Sn2GeSi (space group Pmm2), biaxial ε_∥ = +1%, (001) plane by DFT (LDA) (remark: doubtful) => density of states within about 0.2 eV of the Fermi level 0.067 states/eV per atom
GeSe (germanium selenide), nanosheet, -3% in-plane biaxial strain by RPBE (remark: doubtful: it relaxed to a cell whose proportions differ from the given one's by over 8%; without LO-TO splitting) => top optical phonon 225 cm⁻¹
β-MoGe2 (space group I4/mmm) by DFT (r2SCAN) => density of states within about 0.2 eV of the Fermi level 0.157 states/eV per atom, mean Fermi velocity 4.172 10⁵ m/s
YNi4B (space group P6/mmm), +1.5% uniaxial strain along [11-20] by PET-OMAD-S (machine-learned potential) => volume 12.1 Å³ per atom
WMoO6 (space group P2_1) by DFT (PBEsol) (remark: doubtful) => mean electron mass 0.46 electron masses
TaVB2 (space group R-3m) by DFT (LDA) => calculated band gap 0.00 eV
zinc-blende CdSe (space group F-43m) by DFT (LDA) => mean electron mass 0.04 electron masses [experimental value: CdSe (F-43m): electron mass 0.119 m_e (film, doped, 10.5 nm, 4.2 K, cyclotron resonance)]
BiSbTe3 (space group R3m), +6.75% shear deformation between [11-20] and [1-100] by DFT (LDA) => calculated band gap 0.00 eV